First-principles data

Calculations on LaAu2AlGe (P4/nmm, No. 129) with r2SCAN (remark: metallic, and in good metals electrons carry most of the heat) yield a bulk-to-shear modulus ratio of 2.28, a speed of sound (longitudinal) of 4.05 km/s, a S-wave velocity VS of 2.13 km/s, an average sound speed v_avg of 2.38 km/s, a Debye characteristic temperature of 258 K and a κph,min of 0.61 W/(m·K).

With r²SCAN+rVV10, we obtain for KCaPrBr6 (P-31c, No. 163) a VB1–VB2 splitting of 0.00 eV.

With r2SCAN, we obtain for YFePd6 (P4/mmm, No. 123) a bulk modulus B0 of 156 GPa.

Calculations on CoTi3V2(PO4)6 (P1, No. 1) with r²SCAN+U yield a μ0M of 0.24 T.

Calculations on Na3LaCe2S6 (C2/m, No. 12) with r²SCAN+rVV10 shifted to the HSE06 gap yield a RI (λ = 589 nm, ⊥ ab plane) of 2.06, a b-axis refractive index at 589 nm of 2.19 and an index of refraction for a-polarized light (589 nm) of 2.19.

Calculations on Sc4SbTe2Se (P2/m, No. 10) with r2SCAN yield a 3d orbital population per Sc atom (occupied states) of 1.9, a scandium 3d band centre (filled states only, Fermi level at zero) of -2.80 eV, a 5s orbital population per Sb atom (occupied states) of 1.6, an antimony 5s band centre (filled states only, Fermi level at zero) of -10.24 eV, a 5p orbital population per Sb atom (occupied states) of 4.0 and an antimony 5p band centre (filled states only, Fermi level at zero) of -3.24 eV.

Calculations on CsUTaO6 (Imma, No. 74) with r2SCAN yield a 5d orbital population per Ta atom (occupied states) of 2.3, a VBM-referenced center of mass of the occupied Ta 5d partial DOS of -3.57 eV, a 2p orbital population per O atom (occupied states) of 4.7 and a VBM-referenced center of mass of the occupied O 2p partial DOS of -2.17 eV.

With r2SCAN, we obtain for IrSiSe (P21/c) a second-order elastic constant C46 of -24.0 GPa.

Calculations on HfNiCu (Cmcm) with r2SCAN yield a hafnium electric field gradient (Vzz) of 7.44 ×10²¹ V/m², a Hf quadrupolar asymmetry parameter ηQ of 0.60, a Hf quadrupolar coupling constant CQ (absolute value) of 606 MHz, a position of the highest-frequency peak in the hafnium NQR spectrum of 125 MHz, a nickel electric field gradient (Vzz) of 2.21 ×10²¹ V/m² and a Ni quadrupolar asymmetry parameter ηQ of 0.70.

Calculations on Au8Ga (I4/mmm) with r2SCAN yield a mean Bader atomic volume of gold of 17.9 Å3 and a mean Bader atomic volume of gallium of 12.7 Å3.

With r2SCAN, we obtain for LaNi4Rh (Cmmm, No. 65) an interband part of Im ε(ω) at a photon energy of 3 eV of 14 and an interband part of Im ε(ω) at a photon energy of 5 eV of 7.2.

With r2SCAN, we obtain for BaLa2FeS5 (I4/mcm) a mean Bader atomic volume of barium of 26.4 Å3, a mean Bader atomic volume of lanthanum of 20.4 Å3, a mean Bader atomic volume of iron of 12.4 Å3 and a mean Bader atomic volume of sulfur of 27.5 Å3.

With r2SCAN, we obtain for B3 BeTe a shear modulus of 42.7 GPa, an E-modulus of 103 GPa, a transverse contraction ratio of 0.21, a crystal density of 5.01 g/cc, a bulk modulus (K) of 59.3 GPa and an AU of 0.31. Experimentally, it has a density of 5.09 g/cm³ (zincblende, calculated (X-ray) density) and a bulk modulus of 66.8 GPa (zinc blende (B3), powder, 300 K).

With r2SCAN, we obtain for the 99Ru Mössbauer effect in Mn5Ru3 (Pmmm, No. 47) an average isomer shift relative to Ru metal of -0.14 mm/s.

Calculations on CaTa2O6 (Fm-3m, No. 225) with r2SCAN yield an E_hull of 119 meV per atom, a cohesive energy per atom of 7.07 eV/atom, a crystal density of 6.80 g/cc and a spin-orbit-corrected formation energy per atom of -3.169 eV/atom.

Calculations on YPtSi2 (Immm) with r2SCAN yield a bare intraband plasma frequency ħω_p of 3.27 eV, a minimum Drude plasma frequency over polarization directions of 2.46 eV, a lowest plasmon excitation energy of 17.47 eV, a solar energy absorption of an opaque layer of 51 %, a luminous transmittance T_lum for a 10 nm thin film of 26 % and a width of the hyperbolic region of 0.00 eV.